DFT results

Crystal; Space group; System; Method; Result; measured
rhombohedral arsenic; -; under 2 GPa pressure; rev-vdW-DF2; atomic volume 21 A^3/atom; As (R-3m) at ambient pressure: volume 21.33 Å³/atom (78 K, diffraction)
Ti3NbRu2; P4/mmm, no. 123; at the lattice parameters of Ti3NbCo2; hybrid DFT (HSE06); "elastic stiffness c33 355.9 GPa; elastic stiffness c44 117.5 GPa; Hill-averaged Poisson ratio 0.305; polycrystalline longitudinal sound velocity 6.898 km/s; polycrystalline shear wave velocity 3.652 km/s; elastic Debye temperature θD 500.9 K"; -